B2 FeV, in the unit cell of VRu by PBEsol (remark: doubtful) -> density of states within about 0.2 eV of the Fermi energy 1.201 states/eV per atom, mean magnitude of the group velocity on the Fermi surface 2.985 10⁵ m/s, spin polarization near the Fermi level 50.07 %, Hill-averaged shear modulus G$_H$ 56.09 GPa, VRH Young's modulus 140.0 GPa, stiffness matrix element C11 168.8 GPa [experimental value: unstrained FeV (Pm-3m): shear modulus 65.6 GPa (ultrasonic pulse-echo)]
A-type Y2O3 [P-3m1] by PBE -> V/N 13.8 Å³ per atom [experimental value: Y2O3 (Ia-3): volume 14.89 Å³/atom (diffraction)]
ordered In$_{0.5}$Al$_{0.5}$P [P3m1], ordered P3m1 structure with 33% unlike-atom pairs by PBEsol -> energy relative to the P3m1 ordering with 17% unlike pairs -1.717 meV atom⁻¹
Fe$_2$K$_2$O$_7$Sn$_2$ [P-1] by PBE+U -> formation energy -1.77 eV/atom
InMg$_2$O$_2$P [I4/mmm] by PBEsol -> V/N 14.4 Å³ per atom
HfN$_2$OSi [Cc] by PBEsol -> mass density 5.510 g/cm3, average nearest-neighbor distance 1.725 Å, cell parameter a 10.05 Å, b lattice parameter 5.630 Å, unit cell dimension c 5.342 Å, β (conventional cell) 91.41 °
CuGaSeTe [Cc], +2% biaxial strain in the (100) plane by PBE -> maximum first-shell Cu–neighbour separation r$_{max}$ 2.618 Å, relative change in the (100) interplanar spacing -1.175 %
rocksalt SeSn [Fm-3m], (001) biaxial strain, ε$_∥$ = +2%, ε$_⊥$ = 0 by PBE -> E$_{strain}$ 8.640 meV atom⁻¹, average in-plane stress (tensile positive) 2.363 GPa
Ga$_2$In$_2$SSe$_3$, isolated sheet by PBEsol -> cell parameter a 3.800 Å, b lattice parameter 6.628 Å, average nearest-neighbor distance 2.458 Å, thickness excluding van der Waals radii 5.170 Å, minimum first-shell distance around In 2.554 Å, maximum first-shell In–neighbour separation r$_{max}$ 2.646 Å
Sr3BPO3 [P63/mmc] by PBE -> formation energy -2.32 eV/atom
BaKO$_3$V [Cmce] by r2SCAN -> theoretical k-mesh bandgap (can be wider than the actual bandgap, values under 0.1 eV given as 0) 1.13 eV
Na3As-type Rb3As [P63/mmc], -1% biaxial strain in the (0001) plane by MACE-MPA-0 (machine-learned potential) -> V/N 43.1 Å³ per atom
Mn$_9$O$_{17}$Sr$_4$ [C2] by r2SCAN -> highest spin moment of any atom 4.240 Bohr magnetons
InGaS2, sheet, -1% biaxial strain in its plane by HSEsol -> theoretical minimum direct energy gap 2.967 eV
PTa [I4$_1$md], -2.4% strain applied along the [100] axis by PBEsol (remark: without LO-TO splitting) -> top zone-centre optical mode 412 cm^-1 [experimental value: unstrained PTa (non-centrosymmetric body-centred tetragonal (NbAs type), I41md): highest zone-centre phonon 410.9 cm⁻¹ (single crystal, 300 K, polarized micro-Raman)]
LuO$_8$ScTa$_2$ [Cm], -3% strain applied along the [100] axis by PW91 -> E$_{strain}$ 7.353 meV atom⁻¹, uniaxial stress (tension positive) -5.348 GPa
Li$_2$MgPb [P6$_3$/mmc], ε$_{biax}$ = +2.4% in the (10-10) plane by HSE06 -> theoretical E$_g$ 0.00 eV
wurtzite MgTe [P6$_3$mc], ε$_{biax}$ = -0.5% in the (0001) plane by r2SCAN -> conduction-band effective mass 0.20 m0
B$_2$MnSc [P6$_3$/mmc] by PBE -> formation energy -0.43 eV/atom
GaHg$_2$Ni$_3$ [P4/mmm] by PBE -> V/N 14.7 Å³ per atom
C$_3$HfTa$_2$ [I4/mmm] by PET-OMat-S (machine-learned potential) -> B$_0$ 283 GPa
GeMgNP [P3m1] by PBE -> V/N 17.3 Å³ per atom
Ba$_2$O$_6$SnTi [P4/mmm], +4.5% strain applied along the [110] axis by r2SCAN -> E$_{strain}$ 21.01 meV atom⁻¹, uniaxial stress (tension positive) 11.20 GPa
N$_7$Nb$_4$Ta$_3$ [I4mm] by PET-OMat-S (machine-learned potential) -> formation energy -0.98 eV/atom
ordered Ge$_{1.5}$Si$_{1.5}$N$_4$ [P-6], -1% strain applied along the [0001] axis by AM05 -> theoretical E$_g$ 3.25 eV
CsCl-type GaNi by PBEsol -> stiffness matrix element C44 95.65 GPa, Poisson's ratio (Voigt–Reuss–Hill average) 0.374
ilmenite (FeO$_3$Ti) by vdW-DF-C09 -> theoretical E$_g$ 0.00 eV
Na$_2$NiO$_4$Ti [P2/m] by HSE06 -> net magnetic moment μ 0.25 Bohr magnetons per atom
Ge4TeSe3 [R3m], +3.6% uniaxial strain along [0001] by PBEsol -> V/N 23.6 Å³ per atom
BaTe$_3$Ti [P6$_3$/mmc] by SevenNet-l3i5 (machine-learned potential) -> B$_0$ 38 GPa
A15 Nb3Al [Pm-3n] by PBEsol -> density of states within about 0.2 eV of the Fermi energy 1.523 states/eV per atom
In4AsN3 [P-43m] by GFN1-xTB (tight binding) (remark: without LO-TO splitting) -> top zone-centre optical mode 413 cm^-1